Computed values

| Crystal | Symmetry | Case | Functional | Remark | Highest Γ-point phonon frequency [cm⁻¹] | measured |
|---|---|---|---|---|---|---|
| orthorhombic HfNbSi | Ima2 | - | hybrid DFT (HSE06) | without LO-TO splitting | 383 | - |
| rhombohedral Al4Ni | R-3m | - | HISS | without LO-TO splitting | 376 | - |
| AlB2-type TiB2 | P6/mmm | +2.4% biaxial strain in the (10-10) plane, other dimensions held | hybrid DFT (HSE06) | without LO-TO splitting | 903 | - |
| cubic MoPdTi2 | Fm-3m | - | PET-OMAD-S (machine-learned potential) | without LO-TO splitting | 241 | - |
| orthorhombic CoSi | Pnma | -1.2% equibiaxial strain in (001) | DFT (r2SCAN) | without LO-TO splitting | 487 | unstrained CoSi (B20 cubic, P213): highest zone-centre phonon = 423.4 cm⁻¹ (single crystal, 40 K, inelastic neutron scattering) |
| orthorhombic CdHg2STe3Zn | Amm2 | -0.8% equibiaxial strain in (001) | DFT-PBEsol | without LO-TO splitting | 233 | - |
| MoNb2N3 | Cm | - | PET-OMAD-S (machine-learned potential) | without LO-TO splitting | 555 | - |
| orthorhombic Mg5S2Se3 | Imm2 | - | DFT-PBEsol | without LO-TO splitting | 361 | - |
| FeB-type HfSi | Pnma | - | PET-OMAD-S (machine-learned potential) | without LO-TO splitting | 395 | - |
| WC-type NbN | P-6m2 | at 2.5 GPa | DFT-PBEsol | without LO-TO splitting | 557 | - |
| monoclinic CGeSi6Sn4 | C2 | +1.2% equibiaxial strain in (001) | DFT (r2SCAN) | without LO-TO splitting | 554 | - |
| MgTe | R-3m | - | HSE06+D3(BJ) | without LO-TO splitting | 273 | - |
| tetragonal GeO2Sn | P4mm | - | r2SCAN+rVV10 | without LO-TO splitting | 500 | - |
| cubic Mn2NiSn | F-43m | - | PET-OMat-S (machine-learned potential) | not the ground state; without LO-TO splitting | 226 | - |
| monoclinic Ag4CsKRb2S4 | C2/m | -1% equibiaxial strain in (100) | DFT-PBEsol | without LO-TO splitting | 294 | - |
| Zn4SeSPo2 | I-4 | +3% uniaxial strain along [110] | DFT-PBEsol | without LO-TO splitting | 279 | - |